1. BaSi4 (space group I4/mmm, tetragonal): RPBE volume 23 Å³ per atom
2. Nb2GaC MAX phase: r2SCAN volume 14 Å³ per atom
3. WTaCSi (space group Pmm2, orthorhombic): PBEsol volume 13 Å³ per atom
4. cubic BN, -0.5% (111) biaxial strain: r2SCAN volume 6 Å³ per atom; vs measured: unstrained BN (F-43m): volume = 5.91 Å³/atom (diffraction)
5. Zn2SeTe (space group P-4m2, tetragonal): Stillinger-Weber (force field) volume 26 Å³ per atom
6. perovskite KMgF3 (space group Pm-3m), at 9 GPa: PET-OMat-S (machine-learned potential) volume 12 Å³ per atom; vs measured: KMgF3 (Pm-3m) at ambient pressure: volume = 12.67 Å³/atom (diffraction)
7. rhombohedral Al4C3, -0.8% (0001) biaxial strain: PBEsol volume 11 Å³ per atom; vs measured: unstrained Al4C3 (R-3m): volume = 11.42 Å³/atom (diffraction)
8. V2TlS2 (space group I4/mmm, tetragonal): PBE volume 19 Å³ per atom